[HSE] defect chalcopyrite CdGa2S4 (I-4): average volume per atom = 23.1 A^3/atom [measured: volume 22.37 Å³/atom (diffraction)]
[r²SCAN] RaPtO2 (Cmcm): average volume per atom = 20.7 A^3/atom
[r2SCAN+rVV10] CsSrAs (P-62m): average volume per atom = 37.3 A^3/atom
[r²SCAN] NiPtCuAl (Pmmm): average volume per atom = 12.6 A^3/atom